DFT results

Formula & Space group & Case & Method & Remark & Highest-frequency Γ mode without LO–TO splitting [cm⁻¹] & lab value \\
\hline
FrKBr$_{2}$ & R-3m & - & PBEsol & without LO-TO splitting & 112 & - \\
W$_{3}$Cu$_{2}$Al$_{3}$ & P3m1 & - & PBEsol & without LO-TO splitting & 359 & - \\
Cs2CaMgI2Br4 & I4/mmm & - & PBEsol & without LO-TO splitting & 232 & - \\
BaSrSi & F-43m & - & LDA & without LO-TO splitting & 182 & - \\
ZrTa$_{2}$VSi$_{2}$ & Cm & - & MACE-MPA-0 (machine-learned potential) & without LO-TO splitting & 329 & - \\
tungstenite (WS$_{2}$) & P6$_{3}$/mmc & - & PET-MAD-S 1.6+D3(BJ) (machine-learned potential) & without LO-TO splitting & 425 & highest zone-centre phonon = 438 cm⁻¹ (at 300 K, by infrared reflectance, on a pressed pellet) \\
ScTaAg$_{8}$ & P4/m & - & r2SCAN & without LO-TO splitting & 215 & - \\
Ag$_{3}$PO$_{4}$ & P-3m1 & +1% uniaxial strain along [11-20], other dimensions held & r2SCAN & without LO-TO splitting & 998 & - \\
AlYPd$_{2}$ & P4/mmm & - & PBEsol & without LO-TO splitting & 265 & - \\
VSnS2Se2 & P-3m1 & -2% biaxial strain in the (0001) plane & rVV10 & without LO-TO splitting & 356 & - \\
Pb$_{4}$HgTeSe$_{4}$ & I4/m & - & PBEsol & without LO-TO splitting & 129 & - \\
ZnGa2SnN4 & I-4 & - & PET-OMAD-S (machine-learned potential) & without LO-TO splitting & 641 & - \\
Bi$_{2}$O$_{2}$Se & I4/mmm & +3% biaxial strain in the (100) plane & HSE06 & without LO-TO splitting & 426 & - \\
Cl & P2$_{1}$/c & at 1.5 GPa & HSE06+D3 & without LO-TO splitting & 550 & Cl (Cmce) at ambient pressure: highest zone-centre phonon = 540 cm⁻¹ (15 K, Raman spectroscopy) \\
Pt$_{2}$Ni$_{3}$ & R-3m & - & PBEsol & without LO-TO splitting & 281 & - \\
V2BC & Amm2 & - & r2SCAN & without LO-TO splitting & 667 & - \\
Ba2AgCuTe2F2 & P-4m2 & - & r2SCAN+D3(BJ)-ATM & without LO-TO splitting & 249 & - \\
Sr$_{2}$H$_{4}$SeS$_{3}$ & Cm & -2% uniaxial strain along [001] & HSE06+D3(BJ) & without LO-TO splitting & 2715 & - \\
ZrSn$_{2}$S$_{5}$Se & P3m1 & +0.8% biaxial strain in the (0001) plane & HSE06+D3(BJ) & without LO-TO splitting & 364 & - \\
Hf4PdZn & Cmmm & - & PBEsol & without LO-TO splitting & 173 & - \\
In2C3N6 & C2/m & on the lattice of Y2C3N6 & r2SCAN & without LO-TO splitting & 2033 & - \\
Cd$_{2}$Hg$_{2}$ZnSe$_{5}$ & Imm2 & - & r2SCAN & without LO-TO splitting & 205 & - \\
HfS3 & P21/m & +3% uniaxial strain along [010] & r2SCAN+D3(BJ) & without LO-TO splitting & 535 & unstrained HfS3 (P21/m): highest zone-centre phonon = 525 cm⁻¹ (Bu diatomic S-S stretch, infrared transmission) \\
Li$_{6}$InSn & P-6m2 & - & PBEsol & without LO-TO splitting & 369 & - \\
YPb$_{2}$ & Cmcm & - & PBEsol & without LO-TO splitting & 153 & - \\
ZrTa & P4/nmm & - & PBEsol & without LO-TO splitting & 184 & - \\
YLu$_{2}$F$_{3}$Br$_{6}$ & C2/m & +0.5% uniaxial strain along [001] & HSE06+D3(BJ) & without LO-TO splitting & 522 & - \\
PbSnSeS & Pmm2 & - & PBEsol & without LO-TO splitting & 201 & - \\
TaSc$_{2}$Ru$_{3}$ & P4/mmm & - & r2SCAN & without LO-TO splitting & 320 & - \\
Ba6Se3TeS2 & C2/m & - & r2SCAN+D4 & without LO-TO splitting & 185 & - \\
Li$_{2}$CdSnS$_{4}$ & I-42m & +3% biaxial strain in the (001) plane, other dimensions held & PBEsol & without LO-TO splitting & 339 & - \\
MgZn2Se3 & P3m1 & - & LDA & without LO-TO splitting & 320 & - \\